Calculated properties

| compound | symmetry | functional | volume [Å³ per atom] | experimental value |
|---|---|---|---|---|
| Br₂Cl₄HfTl₂ | C2/m | r2SCAN+rVV10 | 28.6 | - |
| AsBa₂BiZn | Cmc2₁ | r2SCAN+rVV10 | 33.9 | - |
| Ag6Zn5Ga | Cmmm | r2SCAN | 15.7 | - |
| Ba2OSe | Pnma | r2SCAN+rVV10 | 31.8 | - |
| Cs₂O₆Rb₃Re | C2/m | r2SCAN | 19.9 | - |
| Pt₂Sr₄Zn₃ | C2/m | r2SCAN | 27.3 | - |
| Co₂P₁₂Re₅ | Pnnm | r2SCAN | 14.2 | - |
| NiO₄TiZn | P4₁22 | r2SCAN+U | 10.6 | - |
| YPtGa5 | P4/mmm | r2SCAN | 18.4 | - |
| Al₆CoLa₂Ru | Fm-3m | r2SCAN | 19.9 | - |
| BaCu₅Si₂ | Immm | r2SCAN | 17.3 | - |
| AgPd₆Pt | Fm-3m | r2SCAN | 15.2 | - |
| Al₃RhRu₂ | Cmmm | r2SCAN | 13.2 | - |
| C₆H₄O₄N₂·2H₂O | P-1 | r2SCAN+rVV10 | 8.5 | volume = 9.38 Å³/atom (293 K, diffraction) |
| Pd13S3 | Fd-3m | r2SCAN | 14.8 | - |
| C₈KO₈Y | P4/mcc | r2SCAN | 12.3 | volume = 12.43 Å³/atom (diffraction) |